Task: estimate the r2SCAN+U result for monoclinic NaFeCrO₅ (space group C2/c).
Answer: calculated lowest direct bandgap 1.20 eV

When HfO2 (monoclinic, P21/c) is measured, the formation enthalpy is -1144.7 kJ/mol, or -3.9547 eV/atom (298 K).
Q: What does r²SCAN give for hexagonal HfO₂ (hafnium dioxide) (space group P6₃/mmc)?
A: The E_form is -3.54 eV/atom.

Experiment gives LiMnO2 (Pmmn) a Néel temperature of 261.5 K (by neutron diffraction, on a powder).
Task: estimate the r2SCAN+U linear response, Monte Carlo result for orthorhombic lithium manganese dioxide (transition: Néel).
Answer: antiferromagnetic ordering temperature T_N from linear-response exchange parameters 170 K

Q: What does r²SCAN give for orthorhombic LiZr₂N₃ (space group Immm)?
A: The atomic volume is 11.7 A^3/atom.